{"formula": "AuCd2InSe4", "sg": "Cm", "xc": "rSCAN", "remark": "doubtful: it includes the strain energy of another functional's geometry", "heat of formation [eV per atom]": -0.5}
{"formula": "ordered Y2Ga0.5In0.5N3", "sg": "C2/m", "xc": "MS2", "remark": "doubtful: it includes the strain energy of another functional's geometry", "heat of formation [eV per atom]": -1.1}
{"formula": "Ni3Sn", "sg": "Fm-3m", "xc": "RPA@r2SCAN", "remark": "doubtful: it includes the strain energy of another functional's geometry", "heat of formation [eV per atom]": -0.2, "experiment": "Ni3Sn (P63/mmc): formation enthalpy -93.8 kJ/mol"}
{"formula": "Cu4Nb2Ti3", "sg": "P-3m1", "xc": "HSE06", "heat of formation [eV per atom]": 0.2}
{"formula": "As2In3P", "sg": "Immm", "xc": "PBEsol", "heat of formation [eV per atom]": 0.0}
{"formula": "Pb2SSnSrTe3", "sg": "Pm", "xc": "PET-MAD-S 1.6 (machine-learned potential)", "heat of formation [eV per atom]": -0.9}
{"formula": "Au3Co2Fe2Ni5", "sg": "Cm", "xc": "PBEsol", "heat of formation [eV per atom]": 0.1}
{"formula": "Fe3Mn4Ni", "sg": "I4/mmm", "xc": "MACE-MPA-0 (machine-learned potential)", "heat of formation [eV per atom]": 0.1}
{"formula": "ordered SrRhGe0.5Si0.5", "sg": "P4mm", "xc": "HSE06", "remark": "doubtful: it includes the strain energy of another functional's geometry", "heat of formation [eV per atom]": -0.9}
{"formula": "MoPReSb3", "sg": "Cm", "xc": "PBEsol", "heat of formation [eV per atom]": 0.0}
{"formula": "Ag2B", "sg": "P6_3/mmc", "xc": "PBEsol", "heat of formation [eV per atom]": 0.7}
{"formula": "BaSn", "sg": "R-3m", "xc": "TPSS", "remark": "doubtful: it includes the strain energy of another functional's geometry", "heat of formation [eV per atom]": -0.4}
{"formula": "Rh3CuAl4", "sg": "P4/mmm", "xc": "SevenNet-0 (machine-learned potential)", "heat of formation [eV per atom]": -0.9}
{"formula": "PdSiW", "sg": "Pnma", "xc": "r2SCAN", "remark": "doubtful: it relaxed to a cell whose proportions differ from the given one's by over 8%", "heat of formation [eV per atom]": -0.2}
{"formula": "C14H10Ga2Cl4O4", "sg": "P-1", "xc": "HSE06+D3(BJ)", "heat of formation [eV per atom]": -0.5}
{"formula": "ordered In0.8Al0.2N", "sg": "Cm", "xc": "PET-OMat-S+D3(BJ) (machine-learned potential)", "heat of formation [eV per atom]": -0.3}